Simulation summary

Compound  Symmetry  Case  observed  Method  Result
tetragonal ordered PbS0.5Se0.5  No. 122  -  -  B3LYP+SOC  V/N 39.8 Å3/atom
Cu3Au-type MnPd3  -  -  MnPd3 (I4/mmm): volume 14.83 Å³/atom (diffraction)  revTPSS  V/N 14.4 Å3/atom
monoclinic Pb2TeBr2  No. 12  -  -  DFT-HSE06  calculated band-gap energy 2.26 eV
monoclinic Mg6S5Te  No. 8  -  -  DFT-PBEsol  static dielectric constant κ 7.2
epsilon-cobalt monosilicide  -  under uniaxial strain of +2.4% in the [110] direction  unstrained CoSi (P213): density 6.582 g/cm³ (X-ray)  DFT-r2SCAN  theoretical density 6.788 g/cm3; ⟨d_NN⟩ 2.293 angstrom; shortest center-to-vertex distance in the Si coordination polyhedron 2.282 angstrom; maximum distance from Si to its first-shell neighbors 2.772 angstrom; average strain perpendicular to the loading direction -0.623 %
monoclinic ordered Cd0.75Hg0.25S0.25Te0.75  No. 6  1.5 GPa  -  DFT-r2SCAN  V/N 31.6 Å3/atom
tetragonal CaMgAu2Al  No. 119  -  -  DFT-r2SCAN  V/N 21.2 Å3/atom
tetragonal TiNbMoZn  No. 99  -3% uniaxial deformation along [001], cell otherwise fixed  -  DFT-HSE06  lowest zone-center optical phonon frequency (negative if imaginary) 148.4 cm⁻¹